DFT results

Crystal	Symmetry	Case	Method	Remark	Volume [Å³/atom]	experiment
ordered ScOI0.5Br0.5	C2/m	-	r2SCAN+D3(BJ)	-	21.2	-
B4CO4	I-4	at 5 GPa	r²SCAN	-	6.6	-
ZrTiP2O	C2/m	-	r²SCAN	-	17.3	-
1T-SnSe2	P-3m1	-	CHGNet 0.3.0+D3(BJ) (machine-learned potential)	doubtful: it relaxed to a cell whose proportions differ from the given one's by over 8%	24.5	volume 25.64 Å³/atom (diffraction)